First-principles data

With PBEsol+DMFT, we obtain for hexagonal FeTe (P63/mmc) a largest local d moment surviving at long times in the paramagnet of 1.139 Bohr magnetons, a largest instantaneous d-electron local moment of 1.977 Bohr magnetons and a quasiparticle mass enhancement of 2.576.
With PBEsol, we obtain for K<sub>2</sub>S<sub>2</sub>O<sub>5</sub> (P2<sub>1</sub>/m) (-1.5% (001) biaxial strain) (remark: without LO-TO splitting) a highest phonon wavenumber at q = 0 (without LO–TO splitting) of 1157 cm⁻¹.
With PBEsol, we obtain for PdFeOTe (P4/nmm) (-1% [110] uniaxial strain) a lowest ω<sub>opt</sub>(Γ) (< 0 if imaginary) of 34.76 cm⁻¹.
Calculations on the calcium platinum hydride CaPtH2 (R-3m) with PBEsol yield a volume of 13.8 Å³/atom.
Calculations on Ta<sub>2</sub>NbN<sub>3</sub> (P6<sub>3</sub>/mmc) with HSE06 yield a computed energy band gap of 0.00 eV.
Calculations on Tl<sub>2</sub>ZrCl<sub>4</sub>IBr (Cm) with PBEsol (remark: without LO-TO splitting) yield a highest phonon wavenumber at q = 0 (without LO–TO splitting) of 306 cm⁻¹.
With HSE06, we obtain for MnCrAl (P4/nmm) (remark: without LO-TO splitting) a highest phonon wavenumber at q = 0 (without LO–TO splitting) of 441 cm⁻¹.
With AM05, we obtain for HfZrN<sub>2</sub> (P-3m1) a density of states within about 0.2 eV of the Fermi energy of 0.273 states/eV per atom.
Calculations on TaMoSSe<sub>3</sub> (P3m1) with r²SCAN+SOC yield a density of states within about 0.2 eV of the Fermi energy of 0.390 states/eV per atom.
With PBEsol, we obtain for AgBi2PO6 (P2/m) (remark: doubtful: the gap is so narrow that the bands may be inverted) a hole effective mass (harmonic mean over directions) of 1.646 m_0.
Calculations on Rh<sub>2</sub>ZnGe (P4/mmm) with AM05 yield a density of states within about 0.2 eV of the Fermi energy of 0.378 states/eV per atom and an average v<sub>F</sub> of 4.550 10⁵ m/s.
Calculations on NaRa<sub>2</sub>O<sub>6</sub>Cl (Fm-3m) with DD-r²SCANH yield a computed energy band gap of 3.87 eV.
Calculations on Li<sub>3</sub>VO<sub>4</sub> (C2/m) with WC yield a volume of 8.3 Å³/atom. Measurements on Li3VO4 (Pmn21) find a volume of 10.65 Å³/atom (diffraction).
With LDA, we obtain for Li<sub>3</sub>HF<sub>2</sub> (C2/c) an E<sub>f</sub> of -2.24 eV/atom.
With r2SCAN, we obtain for MgHfNi<sub>2</sub> (Fm-3m) a lowest ω<sub>opt</sub>(Γ) (< 0 if imaginary) of 137.9 cm⁻¹.
With r2SCAN, we obtain for MoRu (Pm-3m) an average v<sub>F</sub> of 4.856 10⁵ m/s.
Calculations on SnHfO<sub>3</sub> (P2<sub>1</sub>/m) with MS2 yield a computed direct gap E<sub>g</sub>,dir of 2.044 eV.
With r2SCAN, we obtain for VZn7 (Fm-3m) a computed energy band gap of 0.00 eV.
Calculations on CaSn<sub>2</sub>Sb (P4/mmm) (-4.5% (001) biaxial strain) with PBEsol (remark: without LO-TO splitting) yield a highest phonon wavenumber at q = 0 (without LO–TO splitting) of 211 cm⁻¹.
With AM05, we obtain for WRu<sub>2</sub> (P-1) a density of states within about 0.2 eV of the Fermi energy of 0.757 states/eV per atom.
Calculations on NbMo<sub>3</sub> (P4<sub>2</sub>/mmc) with PBEsol yield a ρ(300 K) of 34.3 μΩ-cm.
With r2SCAN, we obtain for CuAuZnGeSe4 (I-4) a unit-cell edge length a of 5.693 angstrom, a unit-cell edge length c of 11.42 angstrom, a mass density of 6.412 g/cm3 and an average nearest-neighbor distance of 2.444 angstrom.
With GFN1-xTB (tight binding), we obtain for GeSi<sub>7</sub> (P-4m2) (+4.5% (001) biaxial strain, out-of-plane dimension fixed) an elastic strain energy of 43.09 meV per atom and an average in-plane normal stress (+ tensile, − compressive) of 5.843 GPa.
With HSE12, we obtain for Fe<sub>3</sub>Zn (P-6m2) a volume of 11.1 Å³/atom.